Simulation summary

1. trigonal Ge3 Si2 Sn1 (11$\bar{2}$0) (#156), 6.1 Å film, hydrogen-capped: r2SCAN meta-GGA valence band maximum below the vacuum level 4.83 eV
2. ε-TaN (10$\bar{1}$0) (#189), 11.9 Å film: revPBE near-Fermi-level density of states (DOS, window half-width ≈ 0.2 eV) 0.327 states/eV per atom
3. monoclinic ordered Sn$_{0.75}$Ge$_{0.25}$O$_{2}$ (#3), $\mathrm{Sb_{Sn}}$ (site 2 of 3), 1 in 6: DFT (PBEsol) (remark: doubtful) energy of substitution 1.36 eV
4. tetragonal Cr2 Tl1 (100) (#139), 7.6 Å film: DFT (PBEsol) (remark: doubtful) near-Fermi-level density of states (DOS, window half-width ≈ 0.2 eV) 0.858 states/eV per atom
5. Sn2SiGe3 (Imm2), (100) surface, 6.3 Å film, hydrogen-capped: DFT (PBE) computed E$_{g}$^dir 0.773 eV
6. rhombohedral Al1 Au1 O2 (11$\bar{2}$0) (#166), 8.7 Å film: DFT (PBEsol) γ$_{surf}$ 1.40 J m⁻²
7. Al2AsSb (P-4m2), neutral Sb-on-As antisite, 32-atom cell: PBE+D3(BJ) computed largest eigenvalue gap in the neighborhood of the Fermi level 0.788 eV, computed energy gap between occupied and unoccupied states 0.788 eV
8. tetragonal Ni1 Si2 Ti1 (#123), neutral $\mathrm{V_{Ti}}$, 32-atom cell: DFT (PBEsol) near-Fermi-level density of states (DOS, window half-width ≈ 0.4 eV) 0.511 states/eV per atom
9. tetragonal Br1 Cl5 Cs2 Pb1 Sn1 (#107): PET-MAD-S 1.6 (machine-learned potential) atomic volume 36.3 Å^3/atom
10. orthorhombic N5 Nb5 Ta1 Zr2 (#25), $\mathrm{Sn_{Nb}}$ (site 4 of 5), 1 in 10: r2SCAN+SOC near-Fermi-level density of states (DOS, window half-width ≈ 0.4 eV) 0.536 states/eV per atom
11. Sn2SSe2Te (P3m1), neutral Te-on-Se antisite (site 2 of 2), 24-atom cell: revPBE+D3(BJ) near-Fermi-level density of states (DOS, window half-width ≈ 0.4 eV) 0.269 states/eV per atom
12. 3C-Ag (111), 14.0 Å film: DFT (PBEsol) average nearest-neighbor distance ⟨d$_{NN}$⟩ 2.853 Å, distance between the top and bottom atomic planes of the slab 11.63 Å, closest atom–atom distance 2.853 Å
13. orthorhombic ordered Hf$_{0.5}$Zr$_{0.5}$O$_{2}$ (100) (#59), 3.5 Å film: DFT-LDA EA 2.77 eV
14. monoclinic Hf2 N8 Pb1 Si3 (#6): DFT (PBE) electron effective mass m* 0.39 m0
15. triclinic Al1 Ga2 In2 N6 Sc1 (#1): DFT (PBE) (remark: doubtful: it includes the strain energy of another functional's geometry) excess enthalpy over a mechanical mixture of P21 InGaAlN$_{3}$ and P21 InGaScN$_{3}$ 11.95 meV atom⁻¹
16. tetragonal Bi1 Cu1 O1 Te1 (#129), $\mathrm{P_{Te}}$, 1 in 8: SCAN (remark: doubtful: it includes the strain energy of another functional's geometry) energy of substitution 0.47 eV
17. cubic As1 Cu1 O6 Sr2 (#225), neutral $\mathrm{V_{Cu}}$, 40-atom cell: DFT (PBEsol) average outward displacement of the defect's nearest neighbors 0.097 Å, largest displacement magnitude among host-lattice atoms 0.097 Å
18. hexagonal Al5 Mo1 (10$\bar{1}$0) (#182), 4.3 Å film: DFT (PBE) near-Fermi-level density of states (DOS, window half-width ≈ 0.2 eV) 0.681 states/eV per atom
19. HfO2 (P42/nmc), (100) surface, 19.7 Å film: DFT (PBE) valence band maximum below the vacuum level 5.74 eV
20. tetragonal K1 La1 O6 Ti1 Zr1 (#82): AM05 electron effective mass m* 1.42 m0
21. orthorhombic Hf1 Pt1 Si2 (#26): PET-MAD-S 1.6 (machine-learned potential) frequency of the lowest Γ-point optical mode (negative values denote imaginary frequencies) 49.17 cm⁻¹
22. monoclinic Li1 Nb1 O3 (#12): MACE-MPA-0 (machine-learned potential) atomic volume 12.7 Å^3/atom; vs measured: Li1 Nb1 O3 (R3c): volume 10.63 Å³/atom (293 K, diffraction)
23. Zn3CdSe4 (P-43m): r2SCAN meta-GGA formation enthalpy -0.81 eV atom⁻¹
24. orthorhombic Mg1 Te3 Zn2 (100) (#44), 6.5 Å film: DFT (PBEsol) γ$_{surf}$ 0.35 J m⁻²